DFT results

1. Zn3Mn (Pm-3m), on the lattice of Ni3Mn: GGA-PBEsol density of states within about 0.2 eV of the Fermi energy 0.339 states/eV per atom, mean carrier speed at the Fermi energy 4.437 10⁵ m/s, spin polarisation in the vicinity of the Fermi level 2.80 %, Hill-averaged shear modulus G<sub>H</sub> 121.3 GPa, Young's modulus (Voigt–Reuss–Hill average) 317.9 GPa, elastic stiffness constant C<sub>11</sub> 381.1 GPa
2. trigonal Nb<sub>3</sub>Cr<sub>3</sub>C<sub>4</sub> (P-3m1), pressure: 5 GPa: GGA-PBE (remark: doubtful) density of states within about 0.2 eV of the Fermi energy 0.927 states/eV per atom
3. orthorhombic Pb<sub>2</sub>Ba<sub>3</sub>O<sub>7</sub> (Fmmm), at the lattice parameters of Ba<sub>3</sub>Ti<sub>2</sub>O<sub>7</sub>: r²SCAN calculated VBM–CBM gap 1.12 eV
4. cadmoselite (cadmium selenide), uniaxial [0001] strain of -0.5%: GGA-PBE average volume per atom 29.8 A^3/atom [lab value: unstrained CdSe (P63mc): volume 28.05 Å³/atom (diffraction)]